compound, space group, theory, volume [Å³/atom], experiment
willemite-type zinc germanate, -, HSE, 13, volume 13.41 Å³/atom (diffraction)
Pt2TiSi, Cmcm, r²SCAN, 15, -
Mg2Ge2AsP3, C2, HSE, 23, -
Er5P4S, I4/m, r²SCAN, 22, -